Computed values

ordered CsBr0.5Cl0.5 (space group P4/mmm) was studied in r2SCAN, where its average electronic part of the relative permittivity equals 2.779, its n_∞ (orientational average) equals 1.667 and its Δn (n_e − n_o) equals 0.002.
Within PBE+D3(BJ), ZrMoTeO8 (space group P3m1) is found to have an average electronic part of the relative permittivity of 3.805, a n_∞ (orientational average) of 1.951 and a Δn (n_e − n_o) of -0.138.
Within r2SCAN+D3(BJ)-ATM, chalcopyrite GaP0.5As0.5 (space group I-42d) is found to have an average electronic part of the relative permittivity of 10.25 and a n_∞ (orientational average) of 3.201.
Li4ClF3 (space group Pm-3m) was studied in r2SCAN+D3(BJ)-ATM, where its average electronic part of the relative permittivity equals 2.242, its n_∞ (orientational average) equals 1.497 and its Δn (n_e − n_o) equals 0.000.
Within PBE, YScO3 (space group R3c) is found to have an average electronic part of the relative permittivity of 4.494, a n_∞ (orientational average) of 2.120 and a Δn (n_e − n_o) of -0.069.
Within PBEsol, rock-salt BaTe (space group Fm-3m) is found to have an average electronic part of the relative permittivity of 6.267, a n_∞ (orientational average) of 2.503 and a Δn (n_e − n_o) of 0.000. Experimentally, it has an electronic permittivity of 5.66 (rock-salt) and a refractive index of 2.52 (at 535 nm).
ordered InSe0.75S0.25 (space group Pm) was studied in PBEsol (remark: doubtful), where its average electronic part of the relative permittivity equals 13.36 and its n_∞ (orientational average) equals 3.655.
Within PBEsol, HfZrTiSiO8 (space group Imm2) is found to have an average electronic part of the relative permittivity of 5.393 and a n_∞ (orientational average) of 2.322.
Be4TeSe3 (space group P-43m) was studied in PBE+D3(BJ), where its average electronic part of the relative permittivity equals 6.471, its n_∞ (orientational average) equals 2.544 and its Δn (n_e − n_o) equals 0.000.
ordered Hf0.5Ti0.5GeO4 (space group Immm) was studied in PBEsol, where its average electronic part of the relative permittivity equals 5.312.
Mg4SnSi3N8 (space group R3m) was studied in PBE (remark: doubtful), where its average electronic part of the relative permittivity equals 5.414 and its n_∞ (orientational average) equals 2.327.
Within PBEsol, AlN (space group Fm-3m) is found to have an average electronic part of the relative permittivity of 5.191. As measured, AlN (P63mc) has an electronic permittivity of 4.6.
ordered AlAs0.5Sb0.5 (space group Cm) was studied in PBE (remark: doubtful), where its average electronic part of the relative permittivity equals 11.21.
KO3Br (space group R3m) was studied in r2SCAN+D3(BJ)-ATM, where its average electronic part of the relative permittivity equals 2.818, its n_∞ (orientational average) equals 1.679 and its Δn (n_e − n_o) equals -0.135. As measured, it has a refractive index of 1.678 (powder, at 589 nm, in the basal plane, grain immersion).
Within PBEsol, Ca4Se3O (space group Pm-3m) is found to have an average electronic part of the relative permittivity of 5.602, a n_∞ (orientational average) of 2.367 and a Δn (n_e − n_o) of 0.000.
nitratine (NaNO3) (space group R-3c) was studied in PBEsol, where its average electronic part of the relative permittivity equals 2.281, its n_∞ (orientational average) equals 1.510 and its Δn (n_e − n_o) equals -0.231. As measured, it has a refractive index of 1.5 (nitratine, at 589 nm, mean refractive index) and a size of the birefringence of 0.25 (single crystal, green light, optically negative).
InGaO3 (space group R3c) was studied in PBEsol, where its average electronic part of the relative permittivity equals 4.784 and its n_∞ (orientational average) equals 2.187.
Within PBE, TlF3 (space group R-3c) is found to have an average electronic part of the relative permittivity of 3.032 and a n_∞ (orientational average) of 1.741.
Hf2TiSiO8 (space group I-4m2) was studied in PBE, where its average electronic part of the relative permittivity equals 4.458, its n_∞ (orientational average) equals 2.111 and its Δn (n_e − n_o) equals 0.154.
Ba4I7Cl (space group Pm) was studied in LDA, where its average electronic part of the relative permittivity equals 4.674 and its n_∞ (orientational average) equals 2.162.
Within PBEsol, BaSrZnTeO6 (space group F-43m) (remark: doubtful) is found to have an average electronic part of the relative permittivity of 4.691 and a n_∞ (orientational average) of 2.166.
Within PBE, La2YScO6 (space group Pm) is found to have an average electronic part of the relative permittivity of 4.126 and a n_∞ (orientational average) of 2.031.
BaSrZrSnO6 (space group F-43m) was studied in PBEsol, where its average electronic part of the relative permittivity equals 4.486, its n_∞ (orientational average) equals 2.118 and its Δn (n_e − n_o) equals 0.000.
SnO2 (space group P6222) was studied in PBE, where its average electronic part of the relative permittivity equals 3.100. In experiments on SnO2 (P42/mnm), the electronic permittivity is 4.1 (approximate value).
TaVO5 (space group Pmc2_1) was studied in PBE, where its average electronic part of the relative permittivity equals 5.283 and its n_∞ (orientational average) equals 2.299.
Within PBEsol, NaLi3AgCl3Br2 (space group Imm2) is found to have an average electronic part of the relative permittivity of 3.483 and a n_∞ (orientational average) of 1.866.
YLuAl2O6 (space group R32) was studied in PBEsol, where its average electronic part of the relative permittivity equals 4.189, its n_∞ (orientational average) equals 2.047 and its Δn (n_e − n_o) equals -0.047.
ZnSiN2 (space group R3m) was studied in PBE (remark: doubtful), where its average electronic part of the relative permittivity equals 6.252.
Within PBEsol, ordered Sc0.4In0.2Al0.4N (space group Imm2) is found to have an average electronic part of the relative permittivity of 8.116 and a n_∞ (orientational average) of 2.849.
Within PBE, ScAlSb2 (space group R3m) (remark: doubtful) is found to have an average electronic part of the relative permittivity of 11.37 and a n_∞ (orientational average) of 3.371.
scheelite-type BaMoO4 (space group I41/a) was studied in PBE, where its average electronic part of the relative permittivity equals 3.454, its n_∞ (orientational average) equals 1.858 and its Δn (n_e − n_o) equals -0.011.
Within PBEsol, cubic double perovskite Sr2ZnWO6 is found to have an average electronic part of the relative permittivity of 4.795, a n_∞ (orientational average) of 2.190 and a Δn (n_e − n_o) of 0.000.